Simulation summary

| formula | symmetry | case | functional | remark | E_vac − E_F [eV] | measured |
|---|---|---|---|---|---|---|
| NbWSi4 (niobium tungsten silicide) | P21/m | (0 1 0) surface plane, thickness t = 4.6 Å | PBEsol | - | 4.29 | - |
| Y2AlSnGe2 (yttrium aluminum tin germanide) | - | (100) thin film, roughly 10 angstroms thick, using the ordered phase's crystallographic axes, outermost yttrium atoms replaced by lutetium | r2SCAN | - | 3.60 | - |
| (0 0 1) MnP-type iridium monosilicide surface | Pnma | thickness t = 9.4 Å | PBE | - | 4.64 | IrSi (Pnma): work function = 5.08 eV (photoemission in UHV) |
| carbon | Fmmm | nanosheet, layer count 3 | rVV10 | - | 4.32 | C (graphene, P63/mmc): work function = 4.6 eV (monolayer) |
| vanadium(IV) oxide | - | (100) thin film, about 9 Å thick, with selenium in place of the outermost oxygen | PBEsol | - | 5.22 | - |
| (1 1 0) rock-salt cadmium(II) sulfide surface | - | thickness t = 5.7 Å | PBE | - | 4.90 | CdS (P63mc): work function = 5.01 eV |
| BiSb3Te6 | - | As incorporated on the Te sublattice (As_Te) (site 3 of 6) in a sheet, 1/18 substitution | PBEsol | - | 4.51 | - |
| (1 0 0) intermetallic Li2AgCd surface | F-43m | thickness t = 11.4 Å | PBE+D3 | - | 3.70 | - |
| (10-10) η-MgZn2 surface | P63/mmc | thickness t = 8.9 Å | LDA | - | 3.58 | - |
| L12 Pt3Zn | Pm-3m | (111) surface, 4.5 Å film | r²SCAN+rVV10 | - | 5.36 | - |
| SrCoNiAs2 (strontium cobalt nickel arsenide) | I-4m2 | (1 0 0) surface plane, thickness t = 6.0 Å | PBE | - | 3.81 | - |
| ZrTiSi2 | - | (100) film, about 8 Å thick (on the ordered crystal's own axes) | r2SCAN | - | 3.71 | - |
| hcp Al | P63/mmc | (11-20) surface, 5.7 Å film | LDA | - | 4.10 | Al (fcc, Fm-3m): work function = 4.08 eV |
| (0 1 0) MnP-type PdSn surface | - | thickness t = 4.0 Å | LDA | - | 4.70 | - |
| HfTa3 | Cmmm | (010) surface, 4.7 Å film | PBEsol | - | 4.58 | - |
| (1 1 0) intermetallic PdFe3 surface | Fm-3m | thickness t = 8.3 Å | rVV10 | - | 4.97 | - |
| (1 0 0) FeTeSe surface | Pmn21 | thickness t = 5.6 Å | PBE | doubtful | 4.70 | - |
| elemental gallium | - | (0001) thin film, ~12 Å thick | vdW-DF2 | - | 4.53 | - |
| (11-20) intermetallic CdPb surface | R-3m | thickness t = 10.1 Å | LDA | - | 4.12 | - |
| beta-SrSi2 | I41/amd | (110) surface, 7.8 Å film | PBE+D3 | - | 3.40 | - |
| ScMnNi2P2 (scandium manganese nickel phosphide) | Pmc21 | (0 1 0) surface plane, thickness t = 6.9 Å | r2SCAN | - | 3.04 | - |
| (0001) iron sesquioxide surface | R-3c | thickness t = 6.6 Å | PBEsol | - | 4.15 | work function = 4.5 eV (α, single crystal, (0001) face, ion-bombarded surface) |
| HfZr2N3 (hafnium zirconium nitride) | Immm | (0 0 1) surface plane, thickness t = 4.8 Å | PBEsol | - | 3.22 | - |
| (1 0 0) intermetallic RuIr6 surface | C2/m | thickness t = 4.2 Å | PBE | - | 5.03 | - |